YInO3 (Pnma), (100) surface, 11.6 Å film | DFT (r2SCAN) | ionization potential (IP): 6.1 eV
CaHfIr (P4/nmm), Nb substituting for Hf, 1 in 8 | AM05 | near-Fermi-level density of states (DOS, window half-width ≈ 0.4 eV): 0.884 states/eV per atom
MgY2Se3 (I4/mmm, no. 139) | mBEEF (remark: doubtful: it includes the strain energy of another functional's geometry) | formation energy: -1.7 eV/atom
RbBaHgBi (F-43m, no. 216), (110) slab, 11.9 Å film | HSE03 | calculated bandgap: 1.0 eV
Mg2Sc3Ag3 (P-1, no. 2), Ag_Sc^{0} (next to 6 Ag, 4 Mg and 4 Sc), 32-atom cell | DFT (PBEsol) (remark: doubtful: it relaxed to a cell whose proportions differ from the given one's by over 8%) | near-Fermi-level density of states (DOS, window half-width ≈ 0.4 eV): 0.793 states/eV per atom
ordered Ta0.625Nb0.375C (R-3m, no. 166) | DFT (r2SCAN) | cell length a: 3.160 angstrom | unit-cell parameter c: 61.96 angstrom
Rb2RhCo2S4 (Fmmm), (110) surface, 9.8 Å film | r²SCAN+rVV10 | max. atomic spin moment ms: 1.801 μ_B
Y2CuO4 (Cmce, no. 64), (110) slab, 12.3 Å film | DFT (r2SCAN) | mean NN distance: 2.032 angstrom | film thickness (nucleus to nucleus): 11.61 angstrom | shortest interatomic distance d_min: 1.800 angstrom
CaMgAuIn (Cmc21, no. 36), (010) slab, 10.4 Å film | TM | E_vac − EF: 2.9 eV
CoCrFeO4 (Imma, no. 74), Ni_Fe, 1 in 4 | hybrid DFT (HSE06) (remark: not the ground state; doubtful: the run may have ended in a false, metastable or unconverged electronic or spin state) | near-Fermi-level density of states (DOS, window half-width ≈ 0.4 eV): 0.061 states/eV per atom | spin polarization near the Fermi level: 97.50 % | net spin magnetic moment per cell: 36 μ_B
LiCoC4O4 (P-43m, no. 215), Rh_Co, 1 in 4 | GAM | calculated largest energy gap near the Fermi level: 3.531 eV | calculated HOMO-LUMO energy gap ΔEHL: 3.531 eV
Ag3Cu (P4/mmm, no. 123), (110) slab, 4.0 Å film | SevenNet-l3i5 (machine-learned potential) | surface formation energy: 0.9 J/m2
Bi2Al4O9 (Pbam), Co substituting for Al (6-fold site), 1 in 8 | hybrid DFT (HSE06) | cell length a: 7.729 angstrom | b lattice parameter: 8.098 angstrom | unit-cell parameter c: 5.701 angstrom | average distance from the dopant site to its 6 nearest neighbors: 1.917 angstrom | volume change per atom: -0.345 %
ZrIrGa5 (P4/mmm, no. 123), Ir_Ga^{0} (11-fold site), 28-atom cell | mBEEF | near-Fermi-level density of states (DOS, window half-width ≈ 0.4 eV): 0.331 states/eV per atom
La5As4Bi (I4/mmm, no. 139), (110) slab, 9.3 Å film | rev-vdW-DF2 | E_vac − EF: 3.7 eV
MgZnSSe (Pm, no. 6) | hybrid DFT (HSE06) | formation energy: -1.2 eV/atom
YCoGe2 (Cmcm), (100) surface, 6.1 Å film | r²SCAN+rVV10 | surface formation energy: 1.7 J/m2
chalcopyrite CuInS2 (I-42d, no. 122), Lu_In, 1 in 8 | r²SCAN0 | calculated largest energy gap near the Fermi level: 2.291 eV | calculated HOMO-LUMO energy gap ΔEHL: 2.291 eV; vs experimental value: undoped CuInS2 (chalcopyrite, I-42d): band gap = 1.53 eV (single crystal, 300 K, spectroscopic ellipsometry)
Ga3AlPAs3 (Pc, no. 7), v_As^{0} (next to 2 Al and 2 Ga), 32-atom cell, from the pure elements | DFT (LDA) (remark: doubtful: it includes the strain energy of another functional's geometry) | formation energy: 2.5 eV
Sr2ZnPAs (P21/m, no. 11), (100) slab, 14.1 Å film | HISS | ionization potential (IP): 3.6 eV
MnTeMoO6, v_Mn^{0} in a sheet, 36-atom cell | HISS (remark: doubtful) | electron affinity χ: 5.4 eV
BaAg2VSeS3 (P1, no. 1) | DFT (PBEsol) | formation energy: -0.8 eV/atom
Lu2O2Se (P63/mmc, no. 194), (11-20) slab, 5.6 Å film | DFT (PBEsol) | ionization potential (IP): 5.0 eV
Hf2Ti2VN5 (R-3m, no. 166), Va_N^{0} (next to 3 Ti and 3 V), 40-atom cell | DFT (r2SCAN) | near-Fermi-level density of states (DOS, window half-width ≈ 0.4 eV): 0.440 states/eV per atom
MgYPd4Sn2 (R-3m, no. 166), (10-10) slab, 5.3 Å film | MACE-MPA-0 (machine-learned potential) | surface formation energy: 1.0 J/m2
SrPdIn4 (P21/m, no. 11), (100) slab, 8.8 Å film | OFR2 | E_vac − EF: 3.3 eV
TiV2NiSi2 (R-3m, no. 166), Va_Ni^{0}, 24-atom cell | DFT (r2SCAN) | mean outward relaxation of the nearest neighbours around the defect: -0.196 angstrom | maximum host-atom displacement: 0.313 angstrom
Hf5MnRh4 (P4/mmm) | DFT (PBEsol) | volume per atom: 17 Å^3/atom
MgBi2O4 (C2/m, no. 12), (010) slab, 5.0 Å film | SevenNet-0+D3(BJ) (machine-learned potential) | surface formation energy: 1.2 J/m2
Hf2Si, (10-10)-oriented film, about 12 Å thick, with Ti for the outermost Hf | DFT (PBEsol) | net spin moment: 0.1 μ_B/atom
MoIr2Co (I4/mmm, no. 139), (100) slab, 7.6 Å film | mBEEF (remark: doubtful: it includes the strain energy of another functional's geometry) | surface formation energy: 3.1 J/m2
Fe2Co (P-6m2, no. 187), Pd_Co, 1 in 18 | optPBE-vdW | near-Fermi-level density of states (DOS, window half-width ≈ 0.4 eV): 1.444 states/eV per atom | spin polarization near the Fermi level: -38.65 % | net spin magnetic moment per cell: 117.6 μ_B | max. atomic spin moment ms: 2.533 μ_B